DFT results

According to optB88-vdW, a (1 1 0)-oriented surface of ScAuGe in No. 216 (4.4 Å thick) has a CBM depth below vacuum of 3.68 eV.

According to PBE0@PBE, a sheet of PtPdSe2Te2 (remark: doubtful) has a CBM depth below vacuum of 3.32 eV.

At the DFT-LDA level, the (010) surface of SnS in Pnma (6.0 Å film) shows a CBM depth below vacuum of 4.47 eV. In the lab, SnS (Pnma) shows an electron affinity of 3.65 eV (single crystal, 300 K, XPS and IPES).

At the r2SCAN+D3(BJ) level, a sheet of matlockite-type calcium hydride bromide (N = 3 layers) shows a CBM depth below vacuum of 2.52 eV.

At the HSE level, a (0 0 1)-oriented surface of rock-salt rubidium chloride (6.5 Å thick) shows a CBM depth below vacuum of 0.99 eV. In experiments on RbCl (Fm-3m), the electron affinity is 0.5 eV (film, photoelectric yield with synchrotron radiation).

At the GGA-PBE level, a (1 0 0)-oriented surface of ordered Hf$_{0.5}$Ti$_{0.5}$O$_{2}$ in No. 119 (7.8 Å thick) shows a CBM depth below vacuum of 3.89 eV.

At the GGA-PBEsol level, a sheet of PtPdSe$_{2}$TeS (remark: doubtful) shows a CBM depth below vacuum of 3.98 eV.

At the GGA-PBE level, a sheet of ZrMoTeO8 in P3m1 (1 layer) (remark: doubtful) shows a CBM depth below vacuum of 5.84 eV.

At the GGA-PBEsol level, a (1 0 0)-oriented surface of gallium orthoniobate in No. 12 (6.0 Å thick) shows a CBM depth below vacuum of 3.92 eV.

At the GGA-PBE level, a (1 0 0)-oriented surface of CsNa$_{2}$BO$_{3}$ in No. 59 (14.7 Å thick) shows a CBM depth below vacuum of 2.04 eV.

At the HSE level, a (11-20)-oriented surface of ordered Cd$_{0.5}$Hg$_{0.5}$Te in No. 160 (9.2 Å thick) shows a CBM depth below vacuum of 3.87 eV.

At the GGA-PBE level, the (001) surface of GeSnO4 in P21/c (10.3 Å film) shows a CBM depth below vacuum of 6.10 eV.

At the PBE+D3(BJ) level, the (010) surface of In3PAsSb in Imm2 (8.9 Å film) shows a CBM depth below vacuum of 4.05 eV.

At the PBE+D3 level, a (11-20)-oriented surface of ordered Ga$_{0.6}$Al$_{0.4}$P in No. 160 (3.9 Å thick) shows a CBM depth below vacuum of 3.93 eV.

According to GGA-PBEsol, a (10-10)-oriented surface of NaBaP in No. 189 (20.4 Å thick) has a CBM depth below vacuum of 1.77 eV.

According to PBE+D3, a (11-20)-oriented surface of ordered ZnS$_{0.6}$Se$_{0.4}$ in No. 160 (7.7 Å thick) has a CBM depth below vacuum of 3.27 eV.